Calculated properties

Calculations on Cu4ClI3 in Cm (shear strain of +3.6% between the [001] and [010] directions) with PET-MAD-S 1.6 (machine-learned potential) yield an energy relative to the unstrained cell of 1.314 meV/atom and a shear stress of 0.472 GPa.

Calculations on SnSi7C8 in R3m (+2% isotropic strain within the (0001) plane) with GFN1-xTB (tight binding) yield a hole mass (harmonic mean over directions) of 1.098 m_e.

With r2SCAN meta-GGA, we obtain for KYS2 in R-3m a lattice constant a of 4.042 Å, a lattice constant c of 21.95 Å, a density of 3.082 g/cm³, a mean distance to the nearest neighbour of 2.871 Å, a shortest distance from K to its first shell of neighbours of 3.190 Å and a longest distance from K to its first shell of neighbours of 3.190 Å. Experiment gives it a = 4.022, c = 21.856 Å (NaFeO2 type).

With WC, we obtain for ZnO (-1.5% isotropic strain within the (0001) plane) a lowest optical phonon at the zone centre (negative if imaginary) of 95.38 cm⁻¹.

Calculations on Sb2S2Te in I4_1md with vdW-DF2 yield a hole mass (harmonic mean over directions) of 0.581 m_e.

Calculations on Bi2S3 in R-3m with PET-OMat-S (machine-learned potential) yield an energy of formation of 0.29 eV per atom. Measurements on Bi2S3 (bismuthinite, Pnma) find a formation enthalpy of -143.1 kJ/mol.

Calculations on TiSiC2 in P3m1 with DFT-LDA (remark: without LO-TO splitting) yield a top optical phonon of 728 cm⁻¹.

Calculations on PdNi5Sn2 in Pmm2 (shear strain of +4.5% between the [100] and [010] directions) with MACE-MPA-0 (machine-learned potential) yield an energy relative to the unstrained cell of 5.124 meV/atom and a shear stress of 2.665 GPa.

With r2SCAN meta-GGA, we obtain for Fe2Ni in Cmme a density of states within about 0.2 eV of the Fermi level of 0.734 states/eV per atom, a spin polarisation near the Fermi level of -63.58 % and a largest spin moment on one atom of 2.731 μB.

With DFT (PBEsol), we obtain for TiO2 in P6_222 a volume of 19.7 Å³ per atom. In experiments on TiO2 (P42/mnm), the volume is 10.40 Å³/atom (diffraction).

With DFT (PBE), we obtain for CuTlO2 in P4/mmm (at 12 GPa) a computed band gap of 0.00 eV.

With DFT (PBEsol), we obtain for MgSO4 in I-4 a mean electron mass of 0.60 electron masses.

Calculations on Pb4SnSe5 in I4/mmm (-0.8% biaxial strain in the (001) plane) with DFT (PBEsol) yield a volume of 27.6 Å³ per atom.

Calculations on SnSiO4 in Cmmm (-2% biaxial strain in the (001) plane) with DFT (PBE) yield a static permittivity of 14.6.

With r2SCAN+D3(BJ), we obtain for Ga5P3As2 in R3m a volume of 20.9 Å³ per atom.

Calculations on cubic SrZrO3 in Pm-3m (at 4.5 GPa) with MACE-MPA-0 (machine-learned potential) yield a volume of 14.4 Å³ per atom. Experimentally, SrZrO3 (Pnma) at ambient pressure has a volume of 13.79 Å³/atom (diffraction).

Calculations on H2HgSiO4 in Pm with MACE-MPA-0 (machine-learned potential) yield an energy of formation of -1.44 eV per atom.

With MACE-MPA-0+D3(BJ) (machine-learned potential), we obtain for LiCH3O3 in Pna21 (-0.5% biaxial strain in the (001) plane) (remark: without LO-TO splitting) a top optical phonon of 3418 cm⁻¹.

With LAK, we obtain for VZr2NbSi4 in Pmm2 a density of states within about 0.2 eV of the Fermi level of 0.531 states/eV per atom.

With DFT (PBEsol), we obtain for Sr2ZrVO6 in P4/mmm (+1.5% biaxial strain in the (001) plane) a net moment of 0.10 μB per atom.

Calculations on HfZr2O6 in C2 ([100] axis strained uniaxially by -2.4%) with DFT (PBE) yield a computed smallest direct gap of 4.619 eV.

Calculations on FeSb in Cmcm with DFT (PBEsol) yield a net moment of 0.00 μB per atom.

With GLLB-SC, we obtain for a sheet of PtSSe (remark: doubtful) a mean electron mass of 0.46 electron masses.

Calculations on NaCu7O4 in C2/m with MACE-MPA-0 (machine-learned potential) yield an energy of formation of -0.62 eV per atom.

With DFT (PBEsol), we obtain for YFe3 in R-3m (+1.6% biaxial strain in the (0001) plane) a net moment of 1.42 μB per atom. As measured, unstrained YFe3 (R-3m) has a saturation moment per atom of 1.25 μB.

Calculations on a free-standing 2D crystal of GeSb2STe3 with RPBE (remark: doubtful) yield an electron affinity of 4.50 eV.

Calculations on RbTlBi2O4 in C2 (+2% uniaxial strain along [100]) with MACE-MPA-0 (machine-learned potential) yield a volume of 23.7 Å³ per atom.

Calculations on 1T-NbTe2 in P-3m1 (+3% biaxial strain in the (0001) plane) with PBE+D3(BJ) yield a strain normal to the (0001) plane of -2.000 %.

With DFT (PBE), we obtain for RbMnBi in P4/nmm a computed smallest direct gap of 0.448 eV.

Calculations on a free-standing 2D crystal of MoReSe4 with r2SCAN meta-GGA yield a density of states within about 0.2 eV of the Fermi level of 0.455 states/eV per atom.

With DFT (PBE), we obtain for NaLiBi2O6 in R3 a mean electron mass of 0.56 electron masses.

Calculations on TaW in R-3m with r2SCAN meta-GGA (remark: doubtful: it includes the strain energy of another functional's geometry) yield an energy relative to the Cmmm structure of 486.4 meV/atom.